Simulation summary

1. Sc5InN6 [C2/m], (100) surface, 9.6 Å film: GGA-PBE mean NN distance 2.138 angstrom, vertical distance between the film's topmost and bottommost nuclei 8.126 angstrom, shortest interatomic contact 2.108 angstrom
2. BiI [P-1, #2], Te_I defect (site 4 of 4), 1 of 16 replaced: r²SCAN+D3(BJ) total magnetization of the cell 0.995 Bohr magnetons, largest local magnetic moment (spin contribution) 0.338 Bohr magnetons
3. GaP, (110) slab, film 11.5 angstroms in thickness: PBE+D4 E_vac − E_VBM 5.30 eV [observed: ionisation energy 6.01 eV ((110) face)]
4. HfTi2SiO8 [Pm]: r2SCAN meta-GGA calculated maximum bandgap in the neighbourhood of the Fermi energy 2.265 eV, calculated HOMO-LUMO gap 2.265 eV
5. GeSi7 [P3m1, #156], neutral V_Si defect (site 3 of 7), supercell size: 32 atoms, chemical potential limit: Si-rich: GGA-PBEsol E_form 2.53 eV
6. Nb, (110) slab, ca. 9 Å thick: GGA-PBEsol vacuum work function 4.62 eV
7. Tl3VSe4 [I-43m, #217], As_Se defect, 1 of 16 replaced: GGA-PBEsol lattice parameter along the a axis 7.633 angstrom, avg. dopant–NN distance 2.363 angstrom, relative change in volume per atom -1.027 %
8. Si4CGe3 [Amm2, #38], neutral C_Si defect (next to 2 C), supercell of 32 atoms: r2SCAN meta-GGA density of states within about 0.4 eV of the Fermi energy 0.221 states/eV per atom
9. Al2PAs [P-4m2, #115], (100) slab, film 9.9 angstroms in thickness: GGA-PBE E_vac − E_CBM 4.60 eV
10. Ga3PAsSb [P3m1, #156], neutral V_P defect, pure-element reservoirs, 24-atom supercell: GGA-PBEsol (remark: doubtful) E_form 2.01 eV
11. K4AgAuAs2 [C2/m]: PET-MAD-S 1.6 (machine-learned potential) VRH shear modulus G 10.65 GPa, Young's modulus (Voigt–Reuss–Hill average) 27.78 GPa, highest zone-center phonon frequency of the computed cell 215.7 cm^-1
12. CrTiHfN3 [I4mm, #107]: PET-OMat-S (machine-learned potential) min. optical phonon freq. at Γ (imag. as negative) 115.5 cm^-1
13. TaGe2 [P6222], (0001) surface, 11.2 Å film: AM05 density of states within about 0.2 eV of the Fermi energy 0.702 states/eV per atom
14. Zr2TaC3 [P-3m1, #164], (10-10) slab, film 11.2 angstroms in thickness: GGA-PBEsol surface energy per unit area 3.66 J/m2
15. ReSTe [F-43m], (001) surface, 5.1 Å film: HSE06 hybrid DFT calculated energy gap 0.00 eV
16. In5GaP6 [P3m1, #156], neutral Ga_i defect, supercell of 36 atoms: rSCAN (remark: doubtful) total magnetization of the cell 0.333 Bohr magnetons, largest local magnetic moment (spin contribution) 0.026 Bohr magnetons
17. GaAl5As5P [Pm, #6]: GGA-PBEsol directional harmonic mean hole mass ⟨1/mh*⟩⁻¹ 0.337 m0
18. o-SiP, 2D slab, thickness of 2 layers: rev-vdW-DF2 E_vac − E_VBM 5.70 eV
19. Pd2Pt4Ge3 [Amm2, #38]: GGA-PBE average volume per atom 15.8 A^3/atom
20. AlBSb2 [P-4m2, #115]: GGA-PBE average volume per atom 24.0 A^3/atom
21. LuSi2NbO8 [I-4m2, #119], Ga_Si defect (site 2 of 2), 1 of 6 replaced: HSEsol (remark: doubtful) total magnetization of the cell 1 Bohr magnetons
22. wurtzite CdS, neutral Cd_i defect, supercell size: 36 atoms, chemical potential limit: Cd-rich: r2SCAN meta-GGA E_form 2.59 eV
23. Sn2STe2Se [P2/m, #10]: PBE+D3(BJ) (remark: doubtful: the cell and its end members may not have kept one structure) mixing energy relative to Sn2SSe3 and Sn2STe3 in the P2/m structure 12.08 meV per atom
24. TaNbO5 [Cm, #8], (010) slab, film 5.8 angstroms in thickness: GGA-PBEsol calculated smallest direct gap 2.406 eV
25. ilmenite-type ZnGeO3: SevenNet-0 (machine-learned potential) average volume per atom 10.4 A^3/atom
26. MgSiO3 ilmenite, neutral Si_Mg defect, supercell of 40 atoms: r²SCAN0+D4 calculated HOMO-LUMO gap 5.272 eV
27. GaSb, Ge_Sb defect, 1 of 16 replaced: GGA-PBEsol (remark: doubtful) substitutional energy 0.36 eV
28. HgZnS2 [P3m1, #156], Ga_Hg defect, with 25% gallium: GGA-PBEsol lattice parameter along the a axis 3.917 angstrom, c lattice constant 6.605 angstrom, mean dopant–neighbour distance over the 4 closest atoms 2.357 angstrom, relative change in volume per atom -1.239 %
29. NaCl-type InAs, (001) slab, film 11.3 angstroms in thickness: GGA-PBEsol mean NN distance 2.768 angstrom, vertical distance between the film's topmost and bottommost nuclei 8.631 angstrom, shortest interatomic contact 2.763 angstrom
30. SnO, 2D slab: DFT-LDA lattice parameter along the a axis 3.319 angstrom, unit-cell edge length b 3.623 angstrom, geometric thickness (center to center of the outermost atoms) 2.678 angstrom
31. Al2Se3 [Cc, #9]: GGA-PBEsol calculated energy gap 1.83 eV [observed: band gap 3.1 eV (α, monoclinic)]
32. 1T-TiSe2: PBE+rVV10L density of states within about 0.2 eV of the Fermi energy 0.315 states/eV per atom, mean Fermi velocity ⟨vF⟩ 4.237 10⁵ m/s